DFT results

Hf2ZrNb3N6 (#156), (0001) in-plane biaxial strain of -1% | MACE-MPA-0 (machine-learned potential) | average volume per atom: 11.3 A^3/atom
ZrSiS (zirconium silicon sulfide) (#129), +1.6% strain applied along the [100] axis | AM05 | average volume per atom: 16.7 A^3/atom [experiment: unstrained ZrSiS (P4/nmm): volume 16.95 Å³/atom (diffraction)]
MgSnPAs (#160) | DFT (PBEsol) | average volume per atom: 26.2 A^3/atom
TaNbO5 (Pm), -2% uniaxial strain along [001] | DFT (LDA) | average volume per atom: 13.2 A^3/atom
MoGeSi (#107), (001) in-plane biaxial strain of +1.6% | DFT (PBEsol) | average volume per atom: 14.4 A^3/atom
NiZnInSb (#156), (0001) in-plane biaxial strain of +1% | DFT (PBEsol) | average volume per atom: 19.4 A^3/atom
SnSi2O6 (#5), (001) in-plane biaxial strain of -1.5% | optB88-vdW | average volume per atom: 13.4 A^3/atom
ScZnInO4 (R3m), -2.4% uniaxial strain along [11-20] | DFT (PBEsol) | average volume per atom: 12.5 A^3/atom
Al4O5 (Cmcm) | DFT (PBE) | average volume per atom: 9.9 A^3/atom
Sr2ZrTiO6 (P4mm), at 6 GPa | rigid-ion Morse (force field) (remark: doubtful) | average volume per atom: 12.8 A^3/atom
cubic cesium lead bromide (#221), -0.8% strain applied along the [111] axis | PW91 | average volume per atom: 43.1 A^3/atom [experiment: unstrained CsPbBr3 (Pm-3m): volume 40.45 Å³/atom (diffraction)]
BiSb3S2Te4 (#160), (001) in-plane biaxial strain of -1.2% | PBE+D3(BJ) | average volume per atom: 28.8 A^3/atom
orthorhombic barium titanate, (100) in-plane biaxial strain of -2.4% | DFT (PBE) | average volume per atom: 13.1 A^3/atom [experiment: unstrained BaTiO3 (Amm2): volume 12.87 Å³/atom (diffraction)]
In4Ga2P3As3 (#8), -1% strain applied along the [001] axis | DFT (PBEsol) | average volume per atom: 24.8 A^3/atom
CaCoCO4 (#37) | PBE+U | average volume per atom: 14.3 A^3/atom
ScTiC2 (R-3m), +2% uniaxial strain along [0001] | SevenNet-l3i5 (machine-learned potential) | average volume per atom: 11.5 A^3/atom